Task: estimate the r2SCAN+SOC result for Pt2RhAuZn2 in #139.
Answer: N(E) within ~0.4 eV of EF 0.620 states/eV per atom and mixing energy relative to Pt3AuZn2 and Rh3AuZn2 in the P4/mmm structure -1.503 meV per atom

Task: estimate the SevenNet-l3i5 (machine-learned potential) result for Ga2SeSTe in #9.
Answer: atomic volume 28.7 Å3/atom

Q: What does HSE06 give for HfRu3B in Pm-3m?
A: The E_f is -0.67 eV atom⁻¹.

Task: estimate the r2SCAN+D3(BJ)-ATM result for MgHfPtPd in #216.
Answer: atomic volume 16.8 Å3/atom

Q: What does PBEsol give for ordered ZnS0.5Se0.5 in #115 (remark: doubtful: two programs disagree under PBEsol)?
A: The lattice thermal conductivity in the c direction at room temperature is 17.07 W m-1 K-1.

Q: What does r2SCAN+D3(BJ)-ATM give for Sc2ZnO4 in #160?
A: The static k value is 19.0.

Task: estimate the optB86b-vdW result for HfZrSe2Te2 in #8 ((100) in-plane biaxial strain of -3%).
Answer: N(E) within ~0.2 eV of EF 0.244 states/eV per atom

Q: What does LDA (VWN) give for Ni2CuAl3 in #10?
A: The N(E) within ~0.4 eV of EF is 0.303 states/eV per atom.

Q: What does r2SCAN give for Ti3RuZn4 in #123?
A: The density ρ is 7.034 g/cm3, the avg. NN distance rNN is 2.635 Å, the a is 2.945 Å, the lattice constant c is 13.78 Å and the mean bond length between the Zn site and its 14 nearest neighbours is 2.889 Å.

Q: What does PBEsol give for PbO2 (lead dioxide) in #87 (ε_[110] = -3%, uniaxial)?
A: The lowest optical-branch frequency at the BZ center (negative for an imaginary mode) is 45.76 cm^-1.

Q: What does LDA give for CoBiSe in Pmn21?
A: The atomic volume is 19.0 Å3/atom.

Task: estimate the LDA result for RuRh2Zn in P4/mmm.
Answer: N(E) within ~0.2 eV of EF 0.677 states/eV per atom and average Fermi velocity 4.459 10⁵ m/s

Task: estimate the PBEsol result for Zr3Cu4Si2 in #189.
Answer: atomic volume 15.1 Å3/atom
When Zr3Cu4Si2 (P-62m) is measured, the volume is 15.55 Å³/atom (diffraction).

Task: estimate the r2SCAN result for MgPt3 in #69.
Answer: N(E) within ~0.4 eV of EF 0.931 states/eV per atom and highest Gamma-point phonon wavenumber of the calculated cell 275.3 cm^-1

Q: What does r2SCAN give for MgZn3Zr4Rh4 in #107 (ε_[001] = -1.6%, uniaxial) (remark: without LO-TO splitting)?
A: The highest Γ-point phonon frequency is 324 cm^-1.

Task: estimate the PBEsol result for zinc-blende cadmium sulfide (ε_[110] = +2%, uniaxial).
Answer: atomic volume 24.9 Å3/atom
Measurements on unstrained CdS (F-43m) find a volume of 24.81 Å³/atom (diffraction).

Q: What does r2SCAN give for wurtzite silicon carbide (ε_[0001] = -3%, uniaxial)?
A: The atomic volume is 10.1 Å3/atom.
When unstrained SiC (P63mc) is measured, the volume is 10.34 Å³/atom (diffraction).

Task: estimate the r2SCAN result for ScGaAl2N4 in #111 (ε_[001] = -1.5%, uniaxial).
Answer: a 4.541 Å, lattice constant c 4.503 Å, density ρ 4.018 g/cm3, avg. NN distance rNN 1.936 Å, distance from gallium to the closest atom in its first coordination shell 1.975 Å and longest Ga bond length in the first coordination shell 1.975 Å

Q: What does SevenNet-l3i5 (machine-learned potential) give for SrMg4 in I4/m?
A: The bulk modulus K is 25 GPa.

Q: What does LDA give for TiSiN2O in #9?
A: The atomic volume is 13.9 Å3/atom.

Task: estimate the vdW-DF2 result for Lu3RhNi2 in #123.
Answer: E_f -0.70 eV atom⁻¹

Task: estimate the PBEsol result for Zn4S2SeTe in #8 (cell parameters taken from Sn4S2SeTe).
Answer: avg. NN distance rNN 2.354 Å and mean bond length between the Zn site and its 6 nearest neighbours 2.952 Å

Q: What does WC give for AgAl3 in #47 (remark: doubtful)?
A: The average Fermi velocity is 11.52 10⁵ m/s.

Task: estimate the MACE-MPA-0 (machine-learned potential) result for Sr2ZnO3 in #71.
Answer: modulus of rigidity (Hill average) 48.07 GPa, E_Hill 123.4 GPa, Poisson's ratio νH in the Hill approximation 0.283, longitudinal wave velocity of the polycrystalline aggregate 5.516 km/s, polycrystalline transverse sound velocity 3.033 km/s and θD from the mean sound velocity 405.5 K

Q: What does HSE06+D3(BJ) give for Mg2AsPS6 in #146?
A: The lowest optical-branch frequency at the BZ center (negative for an imaginary mode) is 97.06 cm^-1.

Task: estimate the r2SCAN+SOC result for LuCuGa in P63/mmc.
Answer: E_f -0.55 eV atom⁻¹

Q: What does r2SCAN+D3(BJ)-ATM give for Zn5In2S8 in I-4m2?
A: The electron band mass is 0.20 m_e.

Q: What does r2SCAN give for CsCuS in #63 (ε_[010] = +2.4%, uniaxial)?
A: The static k value is 7.3.

Q: What does MACE-MPA-0 (machine-learned potential) give for W2TiC2Si in #38?
A: The atomic volume is 12.4 Å3/atom.

Task: estimate the CAM-B3LYP result for CaF2 in Fm-3m.
Answer: theoretical energy band gap 12.61 eV
Experimentally, it has a band gap of 12.11 eV (fluorite, 298 K).

Task: estimate the B1WC result for Rb2TlRhF6 in Fm-3m.
Answer: atomic volume 18.6 Å3/atom

Task: estimate the r2SCAN0 result for Zn3SSe2 in #157.
Answer: theoretical energy band gap 3.65 eV